Calculated properties

Nb2TeSSe2, 2D sheet by r2SCAN (remark: doubtful) => work function φ 5.0 eV
AuIn4 in Ccce, #68, (0 0 1) surface, 9.6 Å film by PBEsol => work function φ 3.9 eV
rock salt zirconium nitride, (1 1 0) surface, 4.8 Å film by WC => work function φ 3.1 eV; vs expt.: ZrN (Fm-3m): work function 3.9 eV
zirconium (Zr), slab cut parallel to the (111) plane, about 10 Å thick, with Ti for the outermost Zr by PW91 => work function φ 3.9 eV
Co2ZrSi2 in I4/mmm, #139, (1 0 0) surface, 5.6 Å film by PBE => work function φ 4.2 eV
rutile-type ruthenium dioxide, (0 0 1) surface, 6.2 Å film by r2SCAN => work function φ 4.5 eV; vs expt.: RuO2 (tetragonal, P42/mnm): work function 5.2 eV
NbSiC2 in P6_3mc, #186, (10-10) surface, 11.0 Å film by PBEsol => work function φ 3.5 eV
scandium oxide (Sc2O3), slab cut parallel to the (0001) plane, about 7 Å thick, with S for the outermost O by PBE => work function φ 5.5 eV
fluorite-type nickel disilicide, (1 1 0) surface, 11.5 Å film by PBEsol => work function φ 4.7 eV; vs expt.: NiSi2 (Fm-3m): work function 5.03 eV
TiPdSi2 in Pmc2_1, #26, (0 1 0) surface, 9.5 Å film by r2SCAN => work function φ 4.7 eV
RhPt in P4/mmm, #123, (1 1 0) surface, 9.6 Å film by PBE => work function φ 5.4 eV
VGaSb in P3_112, #151, (0001) surface, 4.6 Å film by PBEsol => work function φ 4.3 eV
LiC6 in P6/mmm, #191, (10-10) surface, 7.5 Å film by rSCAN => work function φ 5.8 eV
tin ditelluride (SnTe2) in Pa-3, #205, (0 0 1) surface, 3.7 Å film by r2SCAN (remark: doubtful) => work function φ 4.1 eV
B2 RuTi in Pm-3m, #221, (1 1 0) surface, 6.5 Å film by PBEsol => work function φ 4.7 eV
tungsten phosphide (WP), slab cut parallel to the (100) plane, about 9 Å thick, with N for the outermost P by PW91 => work function φ 4.8 eV
1T'-molybdenum ditelluride, 2D sheet, 1 layer by LDA => work function φ 4.7 eV; vs expt.: MoTe2 (1T' (monoclinic), P21/m): work function 4.5 eV (film, UPS)
NiFe, slab cut parallel to the (101) plane, about 8 Å thick by PBE => work function φ 4.9 eV
NbP in I41md, (110) surface, 5.9 Å film by PBEsol => work function φ 3.9 eV
TaWN2 in Imm2, (100) surface, 4.4 Å film by PBE => work function φ 4.2 eV
TiCoNiSi6 in I4mm, #107, (1 0 0) surface, 7.2 Å film by PBE => work function φ 4.7 eV
ordered Hf0.5Zr0.5N in P-6m2, #187, (11-20) surface, 9.4 Å film by PBE => work function φ 3.8 eV
silicon carbide (SiC) in R3m, #160, (11-20) surface, 6.2 Å film by PBEsol => work function φ 4.8 eV; vs expt.: SiC (phase not stated): work function 3.5 eV (effective Richardson value, thermionic emission)
YCI in C2/m, sheet, 2 layers by LDA => work function φ 4.7 eV
ordered W0.5Mo0.5Se2, neutral tungsten monovacancy (V_W) in a sheet, 36-atom cell by PBE (remark: doubtful) => work function φ 4.8 eV
AsSbSTe2, neutral antimony-on-tellurium antisite defect (Sb_Te) (3-fold site) in a sheet, under +1.6% of biaxial strain in its plane, 35-atom cell by LDA (remark: doubtful) => work function φ 5.9 eV
FeSeS in Pmn2_1, #31, (1 0 0) surface, 8.6 Å film by PBE (remark: doubtful) => work function φ 5.0 eV
TiNbC2 in R-3m, (11-20) surface, 9.3 Å film by r2SCAN => work function φ 3.8 eV
Ru3Ir in Imm2, (100) surface, 4.0 Å film by PBE => work function φ 4.7 eV
IrCoGeSi, slab cut parallel to the (100) plane, about 14 Å thick (on the ordered crystal's own axes), with Ti for the outermost Ge by PBE => work function φ 3.9 eV
Nb2WVO8 in Cmm2, #35, (0 1 0) surface, 6.8 Å film by r2SCAN (remark: not the ground state) => work function φ 5.0 eV
TiWRh2 in P4/mmm, (110) surface, 7.9 Å film by r2SCAN => work function φ 4.3 eV